As measured, PdSe2 (Pbca) has a volume of 21.20 Å³/atom (diffraction). Within PBEsol, PdSe2 (space group Pa-3) is found to have an atomic volume of 19.4 Å³ per atom.

MnRh4 (space group I4/m) was studied in r2SCAN (remark: not the ground state), where its calculated E_gap equals 0.00 eV.

Within AM05, KLaF4 (space group P4/mmm) is found to have a calculated minimum direct band gap of 6.598 eV.

Within HSE06, tetragonal As1 F1 Na2 Sr1 (space group P4/mmm) is found to have an atomic volume of 21.2 Å³ per atom.

Within GW (G0W0@HSE06), monoclinic Br4 Cd1 Sn1 (space group C2/m) is found to have a calculated E_gap of 3.77 eV.

Within HSE06, HfO2 (space group P42/nmc) (+5.4% shear strain between [001] and [110]) is found to have a lowest q = 0 optical phonon frequency ν_opt (minus sign if imaginary) of 92.97 cm⁻¹.

orthorhombic La2 Li1 Mg3 Pd4 (space group C222) was studied in r2SCAN, where its atomic volume equals 21.0 Å³ per atom.

Within SOGGA, tetragonal Ba4 O8 Sr2 Zr1 (space group I4/mmm) (remark: doubtful: it includes the strain energy of another functional's geometry) is found to have a heat of formation of -2.82 eV per atom.

cubic Ag1 Au1 Sn1 (space group F-43m) was studied in r2SCAN, where its lowest q = 0 optical phonon frequency ν_opt (minus sign if imaginary) equals 105.2 cm⁻¹, its electron-phonon coupling strength λ equals 0.967 and its electronic mean free path ℓ at room temperature equals 5.724 nm.

ZrAl2 (space group P6/mmm) (-3% uniaxial strain along [1-100]) was studied in HSEsol, where its lowest q = 0 optical phonon frequency ν_opt (minus sign if imaginary) equals 145.3 cm⁻¹.

VAu5 (space group P4/mmm) was studied in HSE06 (remark: not the ground state; doubtful), where its calculated E_gap equals 0.00 eV.

Zr6Cr3Ir2Pt (space group Cmmm) was studied in AM05, where its magnetization M equals 0.22 μB/atom.

Within PET-OMat-S (machine-learned potential), orthorhombic Ni5 Si1 (space group Cmmm) is found to have an atomic volume of 10.7 Å³ per atom.

NiPt2Au9 (space group C2/m) (+1.5% biaxial strain in the (001) plane) was studied in PBEsol (remark: without LO-TO splitting), where its highest optical phonon frequency at Γ equals 191 cm⁻¹.

Within PET-MAD-S 1.6 (machine-learned potential), tetragonal As1 B2 P1 (space group I-42d) is found to have an atomic volume of 12.6 Å³ per atom.

CsScBiH (space group P3m1) was studied in RPA@r2SCAN, where its heat of formation equals -0.48 eV per atom.